Within r2SCAN, monoclinic Co₁₆Al₁₅B (space group C2/m, no. 12) is found to have an enthalpy of formation of -0.47 eV atom⁻¹. hexagonal PtCu (space group P6̄m2, no. 187) was studied in PBEsol, where its enthalpy of formation equals -0.13 eV atom⁻¹. orthorhombic Fe₂Ga (space group Pnma, no. 62) was studied in r2SCAN, where its enthalpy of formation equals -0.10 eV atom⁻¹. triclinic SrAg₄Bi₃MnCr₁₅O₅₆ (space group P1, no. 1) was studied in r2SCAN, where its enthalpy of formation equals -1.62 eV atom⁻¹. Within r2SCAN, tetragonal CsOs₈Si₆As₂ (space group P4/mmm, no. 123) is found to have an enthalpy of formation of -0.27 eV atom⁻¹. Within r²SCAN+rVV10, rhombohedral Ni₅Zn₃GaAs (space group R3m, no. 160) is found to have an enthalpy of formation of -0.24 eV atom⁻¹. Within r2SCAN, cubic MgTiN₂ (space group Fd3̄m, no. 227) is found to have an enthalpy of formation of -1.56 eV atom⁻¹. Y3NiPd (space group C2/m) was studied in r2SCAN, where its enthalpy of formation equals -0.53 eV atom⁻¹. Within r²SCAN+D4, GeS (space group Pnma) is found to have an enthalpy of formation of -0.27 eV atom⁻¹. Experimentally, GeS (orthorhombic, Pnma) has a formation enthalpy of -69 kJ/mol. Within r2SCAN, β-AuCd is found to have an enthalpy of formation of -0.21 eV atom⁻¹. As measured, AuCd (Pm-3m) has a formation enthalpy of -37.8 kJ/mol. Within r2SCAN, rhombohedral CrSn₆Ge₆Te₁₃ (space group R3, no. 146) is found to have an enthalpy of formation of -0.13 eV atom⁻¹. Within r²SCAN+rVV10, tetragonal Pb₂Bi₂Cu₂O₄TeSe (space group P4mm, no. 99) is found to have an enthalpy of formation of -0.89 eV atom⁻¹. triclinic CsSbSe₂ (space group P1̄, no. 2) was studied in r²SCAN+rVV10, where its enthalpy of formation equals -0.85 eV atom⁻¹. cubic HfNi₇ (space group Fm3̄m, no. 225) was studied in r2SCAN, where its enthalpy of formation equals -0.12 eV atom⁻¹. tetragonal K₂Zn₆O₇ (space group P4₂/mnm, no. 136) was studied in r²SCAN+rVV10, where its enthalpy of formation equals -1.64 eV atom⁻¹. hexagonal Zr₃TlC₂ (space group P6₃/mmc, no. 194) was studied in r2SCAN, where its enthalpy of formation equals -0.87 eV atom⁻¹. Within r²SCAN+U, monoclinic K₃Ni₂TaO₆ (space group C2/m, no. 12) is found to have an enthalpy of formation of -2.01 eV atom⁻¹. Within r2SCAN, Ca2Al2Ge2Te (space group P63/mmc) is found to have an enthalpy of formation of -0.86 eV atom⁻¹. Within r²SCAN+rVV10, monoclinic Bi₄Mg₃Te₉ (space group C2/m, no. 12) is found to have an enthalpy of formation of -0.51 eV atom⁻¹. Within r2SCAN, tetragonal TiHg₂ (space group I4/mmm, no. 139) is found to have an enthalpy of formation of -0.04 eV atom⁻¹. Within r²SCAN+rVV10, MgAl2SiN4 (space group Pmn21) is found to have an enthalpy of formation of -1.55 eV atom⁻¹. Within r2SCAN, tetragonal CsLaRu₄As₄ (space group P4mm, no. 99) is found to have an enthalpy of formation of -0.45 eV atom⁻¹. Within r2SCAN, trigonal KZr₂N₃ (space group P3̄m1, no. 164) is found to have an enthalpy of formation of -1.55 eV atom⁻¹. Within HSE06, LaMn3(SeO2F)(SeO3)7 (space group P1) is found to have an enthalpy of formation of -1.19 eV atom⁻¹.